Computed values

Calculations on TlAgSe2 (No. 162) with SCAN yield a magnetic moment of 0.00 μB/atom.
Calculations on rhombohedral BiFeO3 (No. 161) with revPBE (remark: from a calculation that gave no moduli) yield an elastic constant C11 of 171 GPa, an elastic constant C12 of 91.2 GPa, an elastic constant C13 of 27.0 GPa, an elastic constant C33 of 109 GPa, an elastic constant C44 of 17.8 GPa and an elastic constant C66 of 39.9 GPa. Experiment gives it a C11 of 215 GPa (by acoustic pump-probe spectroscopy, on a single crystal) and a C44 of 40 GPa (by acoustic pump-probe spectroscopy, on a single crystal).